r²SCAN run on Mg2MoO5 (C2/m) finished: volume = 14 Å³ per atom
r²SCAN run on V6Si5 (Ibam) finished: volume = 13 Å³ per atom [expt.: volume 13.22 Å³/atom (diffraction)]
r²SCAN run on Pt7Sn (Fm-3m) finished: volume = 16 Å³ per atom
r²SCAN run on Ni5ZrO4(BO3)2 (Pnma) finished: volume = 10 Å³ per atom
r2SCAN+rVV10 run on Sr2Mg12Pd7 (P-6) finished: volume = 20 Å³ per atom
r2SCAN+rVV10 run on Zr8N5 (P-4m2) finished: volume = 15 Å³ per atom
r²SCAN run on Ruddlesden-Popper Sr2CoO4 finished: volume = 13 Å³ per atom
HSE06+D3 run on Ag2HgSnTe4 (I-42m) finished: volume = 32 Å³ per atom
r2SCAN+rVV10 run on Li6Ba2Mg (C2/m) finished: volume = 31 Å³ per atom
r²SCAN run on Ca2Rh12Sb7 (P-6) finished: volume = 18 Å³ per atom
r²SCAN run on cristobalite-type boron arsenate finished: volume = 11 Å³ per atom [expt.: volume 11.26 Å³/atom (diffraction)]
r2SCAN+U run on Pb2Ti3O8 (C2/m) finished: volume = 14 Å³ per atom